Simulation summary

According to EAM (force field), Ti2WAl5 [P4/mmm] has an elastic constant C44 of 31.22 GPa and a Poisson's ratio (Hill average) of 0.370. At the DFT (r2SCAN) level, cubic tantalum carbide (under biaxial strain of +1.6% in the (001) plane, other dimensions fixed) shows a lowest optical phonon at the zone centre (negative if imaginary) of 486.4 cm⁻¹. At the DFT-PBEsol level, RbO3Br [R3m] (biaxially strained by -1% in the (0001) plane) (remark: without LO-TO splitting) shows a highest zone-center phonon of 772 cm⁻¹. At the DFT-PBEsol level, Sc2AgRh [P4/mmm] shows a density of 7.069 g/cm³, a mean distance to the nearest neighbour of 2.841 Å, a mean distance from Rh to its 8 nearest neighbours of 2.841 Å and a mean distance from Ag to its 8 nearest neighbours of 2.841 Å. Measurements on AgBr (Fm-3m) find a longitudinal speed of sound of 3.06 km/s (low temperature, LA phonon velocity near zone centre) and a Debye temperature of 140 K (calorimetric). At the DFT-PBEsol level, rock salt silver bromide [Fm-3m] shows a longitudinal speed of sound in a polycrystal of 3.117 km/s, a transverse speed of sound in a polycrystal of 1.241 km/s and an elastic Debye temperature of 147.6 K. According to PET-OMAD-S (machine-learned potential), Os [P63/mmc] (+1.5% shear strain between [0001] and [1-100]) has an energy relative to the unstrained cell of 2.085 meV/atom and a shear stress of 3.196 GPa. According to DFT-PBEsol, rock salt scandium monosulfide has a density of states within about 0.4 eV of the Fermi level of 0.491 states/eV per atom. At the vdW-DF-cx level, TaWMoRh [F-43m] shows a density of states within about 0.2 eV of the Fermi level of 1.242 states/eV per atom and a mean Fermi velocity of 3.105 10⁵ m/s. At the DFT-PBEsol level, L10 PdHg shows a bulk modulus of 146 GPa. According to DFT (r2SCAN), TlScSe2 [I4/mcm] has a hole mass (harmonic mean over directions) of 0.682 m_e. According to DFT-PBEsol, Ir3Pt [Pm-3m] has a longitudinal speed of sound in a polycrystal of 5.242 km/s, a transverse speed of sound in a polycrystal of 2.917 km/s and an elastic Debye temperature of 398.8 K. In the lab, RbBr (Fm-3m) shows a shear modulus of 6.5 GPa (298 K, Hill average of single-crystal elastic constants, ultrasonic), a Young's modulus of 17 GPa (polycrystal, 298 K), a C11 of 38.63 GPa (4.2 K), a C12 of 5 GPa (295 K), a C44 of 3.84 GPa (NaCl type, single crystal, 298 K, adiabatic) and a Poisson's ratio of 0.301 (rock salt, single crystal, 300 K, Hill average of measured single-crystal constants, ultrasonic pulse). According to PET-OMAD-S (machine-learned potential), rock salt rubidium bromide [Fm-3m] has a shear modulus (Hill average) of 6.79 GPa, a Young's modulus (Hill average) of 17.25 GPa, an elastic constant C11 of 31.15 GPa, an elastic constant C12 of 3.11 GPa, an elastic constant C44 of 3.99 GPa and a Poisson's ratio (Hill average) of 0.269. At the revPBE level, WSi [Pm-3m] shows a volume of 14 Å³ per atom. At the DFT (LDA) level, VFe2In [Fm-3m] (using the VFe2Al cell parameters) shows a mean Fermi velocity of 1.947 10⁵ m/s and a largest spin moment on one atom of 0.000 μB. At the DFT (LDA) level, Hf2TiC3 [P-3m1] shows a density of states within about 0.2 eV of the Fermi level of 0.148 states/eV per atom. When unstrained Ag (P63/mmc) is measured, a = 2.93, c = 4.79 Å (diffraction). When unstrained Ag (phase not stated) is measured, the density is 10.5 g/cm³ (293 K, cubic). At the DFT-PBEsol level, 2H-silver (uniaxial [1-100] strain of +2%) shows a lattice constant a of 2.908 Å, a lattice constant c of 4.665 Å, a density of 10.65 g/cm³, a mean distance to the nearest neighbour of 2.842 Å, a shortest distance from Ag to its first shell of neighbours of 2.842 Å and a longest distance from Ag to its first shell of neighbours of 2.908 Å. According to PET-OMAD-S (machine-learned potential), GaAl3N4 [P-4m2] has a bulk modulus of 191 GPa. At the DFT-PBE level, Ga2AlPAs2 [I-4m2] shows a hole mass (harmonic mean over directions) of 0.154 m_e. According to DFT-PBEsol, B3As2Sb [I-4m2] has an elastic Debye temperature of 584.8 K. According to DFT-PBEsol, ferroelectric sodium nitrite (biaxially strained by +1% in the (010) plane) has an electron effective mass of 2.82 electron masses. According to PET-MAD-S 1.6+D3(BJ) (machine-learned potential), GaAl2BN4 [I-42m] (biaxially strained by -0.8% in the (100) plane) has an energy relative to the unstrained cell of 1.261 meV/atom and a mean in-plane stress, positive in tension of -2.899 GPa. At the DFT-PBE level, Mo2NP [P-6m2] shows a volume of 12 Å³ per atom. According to DFT-PBEsol, cubic barium fluoride [Fm-3m] (uniaxial [110] strain of +3%) (remark: doubtful) has a hole mass (harmonic mean over directions) of 4.054 m_e. At the DFT-PBEsol level, diamond-cubic germanium [Fd-3m] (under biaxial strain of +1.5% in the (001) plane, other dimensions fixed) shows an energy relative to the unstrained cell of 4.574 meV/atom and a mean in-plane stress, positive in tension of 2.198 GPa.